When sodium tetrathiotantalate (Na₃TaS₄) (R3c) is calculated with PBE, the cell volume per atom is 23.9 Å³ per atom.
When NbIn4S2 (P3m1) is calculated with r²SCAN, the cell volume per atom is 23.4 Å³ per atom.
When SrLuCuS₃ (Cmcm) is calculated with PBE, the cell volume per atom is 21.3 Å³ per atom. Measurements on it find a volume of 21.15 Å³/atom (298 K, diffraction).
We ran r²SCAN+rVV10 on Cs₆AuSbTe (P6̄) and found that its cell volume per atom is 50.3 Å³ per atom.
When Li₂MnRhP₂ (P4/nmm) is calculated with r²SCAN, the cell volume per atom is 15.4 Å³ per atom.
We ran HSE06 on monoclinic silver monoxide and found that its cell volume per atom is 14.0 Å³ per atom. In experiments on AgO (P21/c), the volume is 13.25 Å³/atom (diffraction).
When Cu₃O₂ (I4̄2d) is calculated with r²SCAN, the cell volume per atom is 13.7 Å³ per atom.
When PO₂Cl₃ (P1̄) is calculated with r²SCAN+D4, the cell volume per atom is 22.4 Å³ per atom.
We ran r²SCAN+U on Ba₄FeO₅ (P4/nmm) and found that its cell volume per atom is 19.1 Å³ per atom.
When SrMgAu (Pnma) is calculated with PBE, the cell volume per atom is 26.8 Å³ per atom.
When Zr₅Cd₃ (P6₃/mcm) is calculated with PBE, the cell volume per atom is 22.4 Å³ per atom.
We ran r²SCAN on TiPbB (P6₃/mmc) (no spin) and found that its cell volume per atom is 17.3 Å³ per atom.
We ran PBE on dicesium molybdate (Cs₂MoO₄) (P6₃mc) and found that its cell volume per atom is 26.9 Å³ per atom. Experiment gives Cs2MoO4 (Pnma) a volume of 23.15 Å³/atom (diffraction).
We ran r²SCAN+rVV10 on SbTeI (P3m1) and found that its cell volume per atom is 36.4 Å³ per atom. Measurements on SbTeI (C2/m) find a volume of 34.63 Å³/atom (diffraction).
When Ta₄CN₃ (P6̄m2) is calculated with r²SCAN, the cell volume per atom is 10.9 Å³ per atom.
When SrTcAsF (P4/nmm) is calculated with r²SCAN, the cell volume per atom is 18.5 Å³ per atom.